Calculated properties

formula  space group  system  lab value  functional  cell volume per atom [Å³ per atom]
Li₄MgF₆  C2  -  -  hybrid DFT (HSE06)  9.2
YbAuBi  P6₃mc  -  YbAuBi (F-43m): volume = 26.74 Å³/atom (diffraction)  r²SCAN+rVV10  25.3
Mg₇Zr₃As₄Se₆  R3m  -  -  r²SCAN+rVV10  20.4
Cs₆NaSbTe  P6̄  -  -  DFT (PBE)  61.7
Os₂TiGe  Fm3̄m  -  -  DFT (r2SCAN)  14.1
1T-PtSe2  P-3m1  -  volume = 20.18 Å³/atom (diffraction)  r²SCAN+rVV10  21.2
Ti₂VSb  P4₂/mmc  treated as non-magnetic  -  DFT (r2SCAN)  16.6
TlBa₂YCu₂O₇  P4/mmm  -  -  DFT (r2SCAN)  14.3
berdesinskiite (TiV₂O₅)  -  -  -  DFT (PBE)  10.5
Cs2AgMnCl6  P42/mnm  -  -  DFT (PBE)  29.5
Sc2Fe3Rh  R-3m  -  -  DFT (r2SCAN)  15.3
LiZr₃S₆  R3̄  -  -  r²SCAN+rVV10  21.1
Sc2MnCo4Al  P4/mmm  -  -  DFT (r2SCAN)  13.5
Tm₃Pt₅Al  P6̄2m  -  -  DFT (PBE)  18.9
Li₂YRh₃O₈  R3̄m  -  -  DFT (r2SCAN)  11.9
(S₄N₄)(SF₂)₄  I4̄  -  -  PBE+D3  18.0